Relaxed structures from a DFT study of interstitial Ar in MoSi2 (P6222)

They can include metastable forms and reference structures, such as a clean host or a free molecule. Learned potentials proposed many of the starting structures, and made any amorphous part.

A periodic cell (ArMo24Si48, charge +1, atomic moments summing to 0.8 μB), relaxed in r2SCAN with forces of up to 0.11 eV/Å left:
73
Lattice="0 -7.9397 -6.5772 0 -7.9397 6.5772 -9.1679 0 -6.5772" pbc="T T T"
Si -8.002 -8.628 -10.979
Mo -8.014 -9.941 -8.766
Si -5.695 -8.569 -8.783
Si -7.978 -7.34 -8.802
Mo -5.734 -5.981 -8.775
Si -8.001 -4.654 -8.803
Si -6.938 -5.324 -6.701
Si -9.128 -14.598 -6.582
Si -6.858 -13.217 -6.568
Mo -9.159 -11.908 -6.566
Si -4.598 -9.267 -6.556
Si -9.16 -9.215 -6.585
Mo -6.87 -7.962 -6.569
Mo -2.272 -7.964 -6.587
Si -9.14 -6.659 -6.624
Si -4.579 -6.67 -6.598
Mo -9.14 -3.984 -6.578
Si -6.841 -2.679 -6.595
Si -9.154 -1.308 -6.583
Mo -4.616 -11.897 -6.404
Si -6.956 -10.567 -6.399
Si -5.91 -4.744 -4.661
Si -3.244 -3.181 -4.645
Mo -3.51 -5.982 -4.515
Si -5.697 -15.242 -4.409
Mo -7.977 -13.925 -4.426
Si -5.763 -12.569 -4.352
Si -3.391 -11.263 -4.356
Mo -1.115 -9.957 -4.405
Si -8.013 -8.579 -4.374
Si -3.446 -8.614 -4.419
Si -5.714 -7.336 -4.388
Si -1.096 -7.332 -4.441
Mo -8.031 -5.964 -4.41
Si -1.119 -4.656 -4.357
Si -7.987 -3.311 -4.392
Mo -5.704 -2.036 -4.392
Si -8.022 -11.292 -4.343
Mo -5.741 -9.915 -4.341
Si -4.482 -4.093 -3.102
Si -3.468 -7.381 -2.251
Mo -0.946 -6.141 -2.289
Si -3.464 -15.249 -2.162
Mo -1.108 -13.902 -2.176
Si -3.382 -12.56 -2.186
Si -5.749 -11.273 -2.197
Si -1.13 -11.26 -2.193
Mo -7.988 -9.914 -2.193
Mo -3.403 -9.924 -2.213
Si -5.689 -8.592 -2.179
Si -1.099 -8.623 -2.232
Si -8.018 -7.284 -2.189
Mo -5.768 -5.985 -2.224
Si -7.995 -4.65 -2.178
Si -0.988 -3.115 -2.159
Mo -3.471 -1.939 -2.201
Ar -2.814 -4.846 -1.85
Si -5.918 -3.134 -1.82
Mo -4.562 -11.891 -0.065
Si -2.196 -10.567 -0.115
Si -2.27 -13.194 -0.011
Si -4.566 -9.229 -0.009
Mo -6.843 -7.963 0
Mo -2.279 -7.919 0.019
Si -4.532 -6.603 -0.026
Si -2.284 -2.7 -0.001
Si -2.163 -5.312 0.376
Mo -1.101 -9.927 2.18
Si -3.448 -8.571 2.207
Si -1.115 -7.287 2.197
Mo -3.439 -5.999 2.28
Si -1.057 -4.592 2.304
Si -1.101 -8.545 4.385

A periodic cell (ArMo24Si48, charge +1, atomic moments summing to 0.8 μB), relaxed in r2SCAN with forces of up to 0.21 eV/Å left:
73
Lattice="0 -7.9397 -6.5772 0 -7.9397 6.5772 -9.1679 0 -6.5772" pbc="T T T"
Si -8.058 -8.568 -10.946
Mo -8.021 -9.903 -8.759
Si -5.72 -8.571 -8.764
Si -8.005 -7.252 -8.757
Mo -5.745 -5.955 -8.776
Si -7.983 -4.609 -8.764
Si -9.143 -14.571 -6.597
Si -6.874 -13.22 -6.575
Mo -9.113 -11.972 -6.612
Si -6.874 -10.631 -6.595
Si -4.602 -9.23 -6.591
Mo -2.288 -7.954 -6.585
Mo -6.854 -7.903 -6.58
Si -4.622 -6.654 -6.578
Si -9.131 -6.587 -6.558
Si -6.885 -5.279 -6.589
Mo -9.163 -3.958 -6.568
Mo -4.627 -4.002 -6.564
Si -6.894 -2.694 -6.58
Si -9.059 -9.155 -6.516
Si -3.436 -11.291 -4.458
Mo -5.795 -9.901 -4.467
Si -5.695 -15.226 -4.39
Mo -8.003 -13.901 -4.388
Si -5.742 -12.557 -4.399
Si -7.971 -11.227 -4.396
Mo -1.133 -9.918 -4.391
Si -7.995 -8.582 -4.36
Si -3.499 -8.569 -4.424
Si -5.71 -7.278 -4.377
Si -1.143 -7.244 -4.438
Mo -8 -5.938 -4.373
Mo -3.425 -5.918 -4.388
Si -5.81 -4.653 -4.394
Si -8.023 -3.303 -4.371
Mo -5.767 -1.97 -4.358
Si -0.917 -4.663 -4.206
Si -3.752 -3.334 -4.129
Mo -3.614 -9.99 -2.443
Si -3.432 -12.522 -2.256
Si -1.058 -11.395 -2.333
Si -0.995 -8.445 -2.322
Si -3.476 -15.236 -2.237
Mo -1.127 -13.949 -2.241
Si -5.783 -11.259 -2.238
Mo -8.011 -9.922 -2.165
Si -5.744 -8.59 -2.226
Si -8.029 -7.296 -2.186
Si -3.445 -7.339 -2.185
Mo -5.733 -5.962 -2.191
Mo -1.124 -5.943 -2.182
Si -7.954 -4.635 -2.186
Si -5.779 -3.324 -2.173
Si -1.161 -3.295 -2.156
Mo -3.441 -1.956 -2.163
Si -3.399 -4.675 -2.135
Ar -2.295 -9.899 -0.617
Si -2.416 -13.474 -0.247
Si -4.755 -9.225 0.001
Mo -6.887 -7.933 0.021
Si -4.559 -6.626 -0.014
Si -2.28 -5.236 0.02
Mo -4.572 -3.973 -0.022
Si -2.278 -2.667 0.006
Si -0.001 -1.294 0.011
Mo -2.22 -7.703 0.13
Si -2.256 -11.598 0.876
Mo -1.06 -9.925 2.247
Si -3.435 -8.605 2.169
Si -1.068 -7.285 2.224
Mo -3.468 -5.928 2.204
Si -1.155 -4.647 2.162
Si -1.1 -8.601 4.397

A periodic cell (ArMo24Si48, charge +2), relaxed in HSE06 with forces of up to 0.16 eV/Å left:
73
Lattice="0 -7.9397 -6.5772 0 -7.9397 6.5772 -9.1679 0 -6.5772" pbc="T T T"
Si -8.062 -8.548 -10.949
Mo -8.03 -9.874 -8.761
Si -5.725 -8.557 -8.759
Mo -5.757 -5.937 -8.776
Si -8.002 -4.583 -8.762
Si -7.989 -7.218 -8.749
Si -9.149 -14.551 -6.593
Si -6.883 -13.203 -6.568
Mo -9.131 -11.949 -6.614
Si -6.881 -10.612 -6.591
Si -4.613 -9.214 -6.582
Mo -6.867 -7.884 -6.577
Mo -2.299 -7.931 -6.578
Si -9.144 -6.578 -6.554
Si -4.631 -6.634 -6.578
Si -6.898 -5.257 -6.588
Mo -4.626 -3.972 -6.582
Si -6.906 -2.671 -6.576
Si -9.057 -9.149 -6.497
Mo -5.812 -9.885 -4.458
Si -1.166 -7.213 -4.451
Si -5.709 -15.211 -4.385
Mo -8.026 -13.874 -4.38
Si -5.753 -12.542 -4.401
Si -3.452 -11.271 -4.446
Si -7.989 -11.206 -4.394
Mo -1.153 -9.9 -4.368
Si -3.51 -8.562 -4.413
Si -5.723 -7.26 -4.377
Mo -8.014 -5.922 -4.37
Mo -3.444 -5.893 -4.389
Si -5.818 -4.633 -4.4
Si -8.033 -3.288 -4.369
Mo -5.768 -1.957 -4.355
Si -8.001 -8.562 -4.348
Si -0.956 -4.639 -4.221
Si -3.748 -3.316 -4.13
Mo -3.634 -9.985 -2.412
Si -1.056 -11.385 -2.326
Si -0.951 -8.4 -2.347
Si -3.481 -15.218 -2.233
Mo -1.136 -13.928 -2.238
Si -3.435 -12.52 -2.247
Si -5.805 -11.245 -2.246
Mo -8.02 -9.9 -2.16
Si -5.756 -8.573 -2.218
Si -8.039 -7.275 -2.18
Si -3.474 -7.319 -2.196
Mo -5.739 -5.945 -2.188
Mo -1.138 -5.926 -2.187
Si -7.958 -4.619 -2.181
Si -5.785 -3.306 -2.17
Si -1.173 -3.273 -2.155
Mo -3.446 -1.946 -2.156
Si -3.412 -4.657 -2.132
Ar -2.261 -9.81 -0.698
Si -2.406 -13.45 -0.23
Si -4.742 -9.226 -0.001
Mo -6.892 -7.918 0.025
Si -4.577 -6.621 -0.003
Si -2.293 -5.226 0.011
Mo -4.585 -3.957 -0.018
Mo -0.014 -3.945 0.013
Si -2.291 -2.649 0.015
Si -0.014 -1.279 0.021
Mo -2.234 -7.752 0.148
Si -2.271 -11.515 0.826
Si -3.456 -8.604 2.19
Si -1.085 -7.27 2.229
Mo -3.47 -5.919 2.195
Si -1.171 -4.635 2.162
Mo -1.074 -9.9 2.255
Si -1.113 -8.581 4.405

A periodic cell (ArMo24Si48, charge +1, net moment 1 μB), relaxed in HSE06 with forces of up to 0.15 eV/Å left:
73
Lattice="0 -7.9397 -6.5772 0 -7.9397 6.5772 -9.1679 0 -6.5772" pbc="T T T"
Si -8.02 -8.557 -11.033
Mo -7.849 -9.858 -9.018
Si -5.683 -8.593 -8.818
Si -8.03 -7.327 -8.831
Mo -5.715 -5.956 -8.773
Si -7.988 -4.613 -8.814
Ar -9.163 -9.971 -7.212
Si -9.048 -6.376 -6.821
Si -6.9 -13.222 -6.589
Mo -4.569 -11.915 -6.559
Si -6.713 -10.618 -6.572
Si -4.562 -9.214 -6.581
Mo -6.829 -7.904 -6.568
Mo -2.288 -7.948 -6.568
Si -4.57 -6.629 -6.588
Si -6.832 -5.255 -6.579
Mo -9.165 -3.961 -6.587
Mo -4.599 -4.005 -6.58
Si -6.854 -2.676 -6.591
Mo -5.657 -2.004 -4.47
Si -5.718 -15.229 -4.4
Mo -7.988 -13.92 -4.363
Si -5.765 -12.561 -4.389
Si -3.406 -11.28 -4.373
Si -8.03 -11.242 -4.408
Mo -5.701 -9.932 -4.359
Mo -1.162 -9.926 -4.39
Si -3.439 -8.605 -4.371
Si -5.651 -7.253 -4.397
Si -1.134 -7.261 -4.413
Mo -8.03 -5.984 -4.386
Mo -3.464 -5.966 -4.37
Si -5.749 -4.628 -4.375
Si -7.962 -3.334 -4.422
Si -3.465 -3.325 -4.362
Si -1.223 -4.625 -4.35
Si -7.716 -8.578 -4.133
Si -1.299 -11.405 -2.322
Si -1.229 -8.467 -2.323
Si -3.478 -15.244 -2.186
Mo -1.173 -13.912 -2.188
Si -3.459 -12.6 -2.178
Si -5.743 -11.278 -2.187
Mo -8.025 -9.952 -2.165
Mo -3.445 -9.956 -2.183
Si -5.684 -8.587 -2.171
Si -3.51 -7.277 -2.187
Mo -5.735 -5.95 -2.192
Mo -1.172 -5.909 -2.24
Si -8.023 -4.568 -2.182
Si -3.436 -4.617 -2.184
Si -5.723 -3.319 -2.226
Si -1.196 -3.312 -2.18
Mo -3.457 -1.993 -2.16
Si -8.067 -7.233 -2.137
Si -0.008 -14.606 0.023
Si -2.322 -13.259 0.02
Si -4.58 -9.219 -0.019
Mo -6.881 -7.932 -0.025
Mo -2.344 -7.877 -0.045
Si -4.583 -6.626 0.003
Si -2.313 -5.282 -0.019
Si -2.287 -2.676 0.014
Si -0.008 -1.302 0.006
Mo -0.07 -12.143 0.14
Si -2.386 -10.692 0.056
Si -0.04 -8.275 0.857
Si -1.143 -4.664 2.139
Si -3.485 -8.622 2.181
Mo -3.449 -5.948 2.197
Mo -1.242 -9.923 2.252
Si -1.365 -7.243 2.363
Si -1.136 -8.614 4.421

A periodic cell (ArMo24Si48), relaxed in HSE06 with forces of up to 0.22 eV/Å left:
73
Lattice="0 -7.9397 -6.5772 0 -7.9397 6.5772 -9.1679 0 -6.5772" pbc="T T T"
Si -7.979 -8.541 -10.961
Mo -8.153 -5.927 -10.628
Mo -7.994 -9.965 -8.767
Si -5.708 -8.632 -8.71
Si -8.071 -7.333 -8.692
Mo -5.691 -5.972 -8.706
Si -8.002 -4.6 -8.662
Si -6.812 -12.194 -7.483
Si -4.561 -9.274 -6.555
Mo -2.283 -7.962 -6.573
Si -4.548 -6.668 -6.565
Si -6.866 -5.279 -6.557
Mo -4.562 -3.978 -6.557
Si -6.839 -2.697 -6.596
Mo -4.501 -11.848 -6.526
Mo -6.856 -7.957 -6.536
Si -9.162 -6.661 -6.541
Mo -9.147 -3.976 -6.527
Si -9.14 -1.337 -6.544
Si -6.978 -10.367 -6.29
Ar -6.907 -13.892 -6.012
Si -3.373 -11.251 -4.368
Mo -1.129 -9.937 -4.365
Si -3.415 -8.598 -4.368
Si -5.669 -7.297 -4.377
Mo -8.007 -5.993 -4.403
Mo -3.393 -5.973 -4.414
Si -5.718 -4.649 -4.406
Si -3.376 -3.35 -4.386
Si -7.969 -3.27 -4.422
Mo -5.694 -1.998 -4.384
Si -5.647 -15.337 -4.251
Si -8.036 -11.35 -4.298
Mo -5.675 -9.881 -4.322
Si -8.042 -8.602 -4.327
Si -1.136 -7.294 -4.333
Si -1.137 -4.646 -4.325
Si -5.654 -12.478 -4.234
Si -8.321 -4.643 -2.44
Si -5.479 -3.257 -2.378
Si -3.468 -15.262 -2.191
Mo -1.178 -13.924 -2.223
Si -3.421 -12.588 -2.183
Si -1.224 -11.243 -2.175
Mo -8.05 -9.968 -2.209
Mo -3.394 -9.958 -2.184
Si -5.63 -8.602 -2.205
Si -1.104 -8.616 -2.186
Si -8.005 -7.309 -2.162
Si -3.401 -7.297 -2.197
Mo -5.616 -5.957 -2.249
Si -3.365 -4.671 -2.165
Si -1.148 -3.333 -2.166
Mo -3.402 -1.983 -2.198
Si -5.731 -11.251 -2.148
Mo -1.209 -5.984 -2.075
Mo -6.801 -8.215 -0.123
Si -0.138 -14.614 -0.014
Si -2.296 -13.195 0.017
Mo -0.024 -11.875 -0.028
Si -2.275 -10.611 0.021
Si -4.556 -9.303 -0.011
Si -0.035 -9.239 0.013
Mo -2.265 -7.985 0.025
Si -4.485 -6.726 -0.03
Si -2.3 -5.259 0.037
Si -2.268 -2.668 0.007
Mo -1.144 -9.943 2.201
Si -3.426 -8.622 2.188
Si -1.133 -7.33 2.2
Mo -3.436 -5.994 2.199
Si -1.183 -4.63 2.184
Si -1.087 -8.613 4.405

A periodic cell (ArMo24Si48, charge -2), relaxed in HSE06:
73
Lattice="0 -7.9397 -6.5772 0 -7.9397 6.5772 -9.1679 0 -6.5772" pbc="T T T"
Si -7.978 -8.573 -10.95
Mo -8.08 -5.998 -10.59
Mo -7.987 -9.934 -8.794
Si -5.701 -8.637 -8.719
Si -8.059 -7.365 -8.663
Mo -5.671 -5.972 -8.682
Si -7.983 -4.627 -8.643
Si -6.725 -11.935 -7.544
Si -4.574 -9.317 -6.566
Mo -2.292 -7.982 -6.567
Si -4.54 -6.685 -6.557
Si -6.84 -2.689 -6.584
Mo -6.85 -7.95 -6.515
Si -9.156 -6.668 -6.531
Si -6.859 -5.275 -6.549
Mo -9.127 -3.973 -6.521
Mo -4.574 -3.972 -6.545
Si -9.141 -1.337 -6.541
Si -7.141 -10.34 -6.198
Ar -7.022 -13.757 -6.122
Si -3.379 -11.259 -4.38
Mo -1.133 -9.938 -4.36
Si -3.426 -8.609 -4.375
Si -5.66 -7.308 -4.371
Mo -8.017 -5.981 -4.4
Mo -3.375 -5.983 -4.408
Si -5.733 -4.651 -4.413
Si -1.083 -4.694 -4.379
Si -3.341 -3.361 -4.394
Si -7.961 -3.296 -4.379
Mo -5.678 -1.985 -4.396
Si -5.693 -15.284 -4.277
Si -5.659 -12.517 -4.255
Si -8.082 -11.387 -4.262
Mo -5.691 -9.879 -4.307
Si -8.051 -8.591 -4.315
Si -1.121 -7.306 -4.328
Si -5.35 -3.295 -2.455
Si -8.262 -4.697 -2.363
Mo -5.654 -5.968 -2.27
Si -3.464 -15.264 -2.185
Mo -1.183 -13.925 -2.221
Si -3.429 -12.587 -2.183
Si -5.739 -11.259 -2.157
Si -1.228 -11.244 -2.205
Mo -8.052 -9.972 -2.202
Mo -3.409 -9.951 -2.189
Si -5.642 -8.599 -2.201
Si -1.114 -8.618 -2.187
Si -8.015 -7.312 -2.155
Si -3.413 -7.301 -2.191
Si -3.329 -4.711 -2.157
Si -1.137 -3.352 -2.176
Mo -3.363 -1.977 -2.21
Mo -1.179 -6.001 -2.077
Mo -0.134 -11.849 -0.087
Mo -6.807 -8.185 -0.1
Si -0.196 -14.593 0.005
Si -2.303 -13.17 0.013
Si -2.285 -10.61 0.001
Si -4.559 -9.289 -0.01
Si -0.072 -9.243 -0.005
Mo -2.279 -7.975 0.039
Si -4.515 -6.691 -0.02
Si -2.28 -5.276 0.038
Mo -4.4 -3.973 0.024
Si -2.25 -2.682 0.008
Mo -1.138 -9.942 2.208
Si -3.443 -8.602 2.189
Si -1.139 -7.331 2.211
Mo -3.425 -5.991 2.214
Si -1.171 -4.628 2.188
Si -1.087 -8.613 4.408

A periodic cell (ArMo24Si48, charge -4), relaxed in HSE06 with forces of up to 0.11 eV/Å left:
73
Lattice="0 -7.9397 -6.5772 0 -7.9397 6.5772 -9.1679 0 -6.5772" pbc="T T T"
Si -8.034 -8.589 -10.956
Mo -8.092 -6.01 -10.701
Mo -8.087 -9.894 -8.831
Si -5.725 -8.686 -8.736
Si -8.069 -7.35 -8.706
Mo -5.701 -6 -8.699
Si -7.997 -4.638 -8.689
Si -6.659 -11.685 -7.806
Si -4.597 -9.337 -6.563
Mo -2.286 -8 -6.578
Si -4.549 -6.713 -6.567
Si -6.883 -5.286 -6.583
Mo -4.579 -3.985 -6.558
Si -6.846 -2.676 -6.575
Mo -6.856 -7.962 -6.511
Si -9.164 -6.676 -6.534
Mo -9.123 -3.98 -6.528
Si -9.152 -1.375 -6.549
Ar -7.023 -13.463 -6.308
Si -7.119 -10.368 -6.197
Si -5.763 -4.696 -4.479
Mo -1.152 -9.933 -4.366
Si -3.425 -8.631 -4.385
Si -5.648 -7.34 -4.382
Mo -8.04 -5.967 -4.414
Mo -3.366 -6.016 -4.446
Si -3.334 -3.362 -4.413
Si -7.959 -3.311 -4.365
Mo -5.662 -1.987 -4.415
Si -5.708 -15.259 -4.341
Si -8.074 -11.363 -4.276
Si -3.363 -11.264 -4.33
Mo -5.702 -9.888 -4.291
Si -8.064 -8.578 -4.311
Si -1.152 -7.316 -4.333
Si -1.151 -4.672 -4.345
Si -5.667 -12.529 -4.245
Si -5.132 -3.45 -2.603
Mo -5.599 -6.023 -2.338
Si -8.274 -4.675 -2.331
Si -3.478 -15.292 -2.162
Si -3.41 -12.594 -2.154
Si -1.21 -11.243 -2.161
Mo -8.044 -9.972 -2.2
Mo -3.408 -9.956 -2.169
Si -5.651 -8.607 -2.176
Si -1.135 -8.616 -2.175
Si -3.441 -7.315 -2.203
Si -1.15 -3.339 -2.156
Mo -3.352 -1.986 -2.178
Mo -1.141 -13.931 -2.14
Si -5.748 -11.274 -2.147
Si -7.984 -7.293 -2.149
Mo -1.174 -5.999 -2.104
Si -3.321 -4.779 -2.049
Si -0.101 -14.709 0.038
Si -2.29 -13.185 0.022
Mo -0.185 -11.783 0.037
Si -2.281 -10.596 0.026
Si -4.558 -9.265 0.01
Si -0.084 -9.249 0.011
Mo -6.838 -8.167 -0.028
Mo -2.286 -7.955 0.047
Si -4.527 -6.641 -0.015
Si -2.262 -2.704 0.038
Si -2.274 -5.283 0.09
Mo -4.365 -3.979 0.152
Si -3.436 -8.583 2.218
Si -1.147 -7.317 2.249
Si -1.145 -4.634 2.218
Mo -1.163 -9.903 2.259
Mo -3.387 -6.002 2.279
Si -1.069 -8.608 4.42

A periodic cell (ArMo24Si48, charge -3, net moment 1 μB), relaxed in HSE06:
73
Lattice="0 -7.9397 -6.5772 0 -7.9397 6.5772 -9.1679 0 -6.5772" pbc="T T T"
Si -8.085 -8.608 -10.958
Mo -8.069 -9.909 -8.79
Si -8.05 -7.285 -8.764
Si -8.035 -4.605 -8.76
Si -5.703 -8.63 -8.738
Mo -5.736 -6.017 -8.713
Si -7.058 -13.191 -6.698
Si -6.878 -10.613 -6.597
Si -9.164 -9.239 -6.576
Si -4.594 -9.249 -6.62
Mo -6.877 -7.954 -6.563
Si -4.567 -6.664 -6.564
Si -6.897 -5.282 -6.591
Si -9.16 -14.648 -6.547
Mo -2.298 -7.967 -6.549
Mo -4.582 -3.975 -6.54
Si -6.928 -2.669 -6.545
Ar -4.892 -13.473 -5.49
Mo -8.079 -13.886 -4.4
Si -3.44 -11.335 -4.39
Si -8.107 -11.17 -4.431
Mo -5.755 -9.908 -4.382
Mo -1.162 -9.937 -4.382
Si -3.483 -8.651 -4.431
Si -8.04 -8.563 -4.381
Si -5.721 -7.295 -4.384
Si -1.131 -7.298 -4.387
Mo -8.041 -5.954 -4.429
Mo -3.418 -5.95 -4.425
Si -5.762 -4.628 -4.401
Si -1.164 -4.605 -4.386
Si -8.039 -3.332 -4.386
Si -3.408 -3.306 -4.38
Mo -5.769 -2.044 -4.381
Si -5.833 -15.393 -4.268
Si -6.091 -12.338 -3.93
Si -3.283 -7.342 -2.374
Mo -5.832 -5.922 -2.254
Si -5.854 -3.309 -2.26
Mo -3.379 -1.93 -2.278
Si -1.179 -11.265 -2.191
Mo -3.441 -9.953 -2.199
Mo -8.047 -9.928 -2.186
Si -5.757 -8.596 -2.212
Si -1.105 -8.622 -2.18
Si -8.051 -7.273 -2.172
Mo -1.143 -5.946 -2.203
Si -8.065 -4.615 -2.221
Si -3.404 -4.599 -2.235
Si -1.181 -3.293 -2.19
Si -3.447 -15.302 -2.133
Mo -1.046 -13.886 -2.066
Si -3.374 -12.555 -2.136
Si -5.705 -11.117 -2.025
Si -4.579 -7.087 -0.514
Mo -4.578 -3.714 -0.289
Si -2.282 -13.198 0.013
Mo -0.029 -11.852 0.016
Si -2.269 -10.596 -0.001
Mo -6.924 -8.015 0.041
Mo -2.305 -7.973 -0.026
Si -0.019 -6.649 0.001
Si -2.338 -5.25 0.006
Mo -0.006 -3.97 -0.007
Si -2.32 -2.653 -0.014
Si -0.029 -1.321 -0.011
Si -4.57 -9.367 0.079
Mo -1.127 -9.905 2.169
Si -3.467 -8.51 2.202
Si -1.101 -7.288 2.239
Si -1.137 -4.654 2.206
Mo -3.138 -6.015 2.492
Si -1.128 -8.594 4.388

A periodic cell (ArMo24Si48, charge -1, net moment 1 μB), relaxed in HSE06:
73
Lattice="0 -7.9397 -6.5772 0 -7.9397 6.5772 -9.1679 0 -6.5772" pbc="T T T"
Si -7.999 -8.572 -10.952
Mo -8.116 -5.973 -10.644
Mo -8.009 -9.939 -8.789
Si -5.708 -8.64 -8.728
Si -8.065 -7.349 -8.691
Mo -5.691 -5.98 -8.7
Si -7.993 -4.626 -8.661
Si -6.756 -11.937 -7.583
Si -4.577 -9.307 -6.565
Mo -2.292 -7.982 -6.572
Si -4.546 -6.683 -6.561
Si -6.866 -5.279 -6.561
Si -6.842 -2.691 -6.586
Mo -6.855 -7.951 -6.524
Si -9.157 -6.667 -6.538
Mo -9.134 -3.982 -6.523
Mo -4.566 -3.978 -6.549
Si -9.147 -1.361 -6.542
Si -7.091 -10.336 -6.201
Ar -6.978 -13.721 -6.143
Si -3.377 -11.256 -4.368
Mo -1.137 -9.943 -4.362
Si -3.422 -8.61 -4.373
Si -5.662 -7.307 -4.367
Mo -8.014 -5.988 -4.403
Mo -3.383 -5.979 -4.411
Si -5.734 -4.66 -4.426
Si -3.355 -3.352 -4.394
Si -7.966 -3.292 -4.389
Mo -5.682 -1.989 -4.395
Si -5.691 -15.293 -4.295
Si -8.064 -11.372 -4.265
Mo -5.681 -9.879 -4.305
Si -8.05 -8.59 -4.315
Si -1.138 -7.307 -4.333
Si -1.124 -4.665 -4.346
Si -5.655 -12.504 -4.245
Si -5.335 -3.311 -2.466
Si -8.289 -4.691 -2.387
Mo -5.637 -5.96 -2.265
Si -3.471 -15.268 -2.183
Mo -1.171 -13.926 -2.2
Si -3.42 -12.587 -2.175
Si -1.217 -11.246 -2.187
Mo -8.048 -9.969 -2.205
Mo -3.398 -9.955 -2.18
Si -5.643 -8.602 -2.186
Si -1.115 -8.62 -2.186
Si -7.997 -7.313 -2.155
Si -3.415 -7.303 -2.191
Si -3.33 -4.707 -2.152
Si -1.139 -3.339 -2.165
Mo -3.367 -1.975 -2.206
Si -5.737 -11.26 -2.148
Mo -1.183 -5.994 -2.087
Mo -6.821 -8.205 -0.073
Si -0.14 -14.663 0.005
Si -2.296 -13.189 0.019
Mo -0.077 -11.849 -0.03
Si -2.273 -10.609 0.012
Si -4.554 -9.294 -0.005
Si -0.061 -9.235 0.006
Mo -2.275 -7.974 0.035
Si -4.515 -6.703 -0.009
Si -2.285 -5.274 0.042
Mo -4.434 -3.949 0.041
Si -2.265 -2.681 0.014
Mo -1.144 -9.937 2.212
Si -3.438 -8.602 2.193
Si -1.139 -7.328 2.213
Mo -3.419 -5.991 2.22
Si -1.173 -4.633 2.192
Si -1.081 -8.613 4.409

A periodic cell (ArMo24Si48, charge +2), relaxed in DD-RSH-CAM with forces of up to 0.13 eV/Å left:
73
Lattice="0 -7.9397 -6.5772 0 -7.9397 6.5772 -9.1679 0 -6.5772" pbc="T T T"
Si -8.062 -8.549 -10.948
Mo -8.03 -9.875 -8.76
Si -5.725 -8.558 -8.759
Mo -5.756 -5.936 -8.777
Si -8.003 -4.584 -8.763
Si -7.988 -7.218 -8.749
Si -9.149 -14.55 -6.593
Si -6.883 -13.203 -6.569
Mo -9.132 -11.946 -6.611
Si -6.88 -10.61 -6.591
Si -4.613 -9.216 -6.582
Mo -6.866 -7.885 -6.576
Mo -2.299 -7.936 -6.576
Si -9.144 -6.577 -6.555
Si -4.631 -6.633 -6.577
Si -6.898 -5.258 -6.589
Mo -4.626 -3.972 -6.581
Si -6.905 -2.669 -6.576
Si -9.057 -9.15 -6.497
Mo -5.809 -9.886 -4.457
Si -1.166 -7.211 -4.451
Si -5.709 -15.21 -4.384
Mo -8.023 -13.875 -4.382
Si -5.751 -12.542 -4.4
Si -3.452 -11.27 -4.446
Si -7.99 -11.206 -4.394
Mo -1.154 -9.9 -4.371
Si -3.507 -8.562 -4.413
Si -5.722 -7.26 -4.376
Mo -8.015 -5.922 -4.372
Mo -3.443 -5.894 -4.391
Si -5.818 -4.634 -4.4
Si -8.035 -3.287 -4.369
Mo -5.771 -1.955 -4.356
Si -8 -8.562 -4.347
Si -0.956 -4.638 -4.222
Si -3.751 -3.316 -4.128
Mo -3.634 -9.983 -2.412
Si -1.054 -11.384 -2.325
Si -0.953 -8.402 -2.347
Si -3.48 -15.217 -2.233
Mo -1.134 -13.929 -2.239
Si -3.436 -12.519 -2.248
Si -5.804 -11.244 -2.244
Mo -8.021 -9.9 -2.162
Si -5.756 -8.573 -2.217
Si -8.038 -7.275 -2.179
Si -3.473 -7.317 -2.196
Mo -5.74 -5.944 -2.188
Mo -1.139 -5.926 -2.186
Si -7.96 -4.62 -2.181
Si -5.784 -3.305 -2.171
Si -1.173 -3.273 -2.155
Mo -3.446 -1.945 -2.155
Si -3.413 -4.658 -2.132
Ar -2.258 -9.812 -0.697
Si -2.406 -13.454 -0.23
Si -4.741 -9.227 -0.002
Mo -6.892 -7.917 0.027
Si -4.577 -6.619 -0.004
Si -2.294 -5.226 0.011
Mo -4.585 -3.956 -0.016
Mo -0.013 -3.945 0.013
Si -2.291 -2.648 0.015
Si -0.014 -1.28 0.021
Mo -2.237 -7.749 0.148
Si -2.273 -11.512 0.824
Si -3.455 -8.606 2.188
Si -1.087 -7.271 2.228
Mo -3.47 -5.92 2.193
Si -1.17 -4.636 2.161
Mo -1.077 -9.9 2.255
Si -1.114 -8.582 4.406
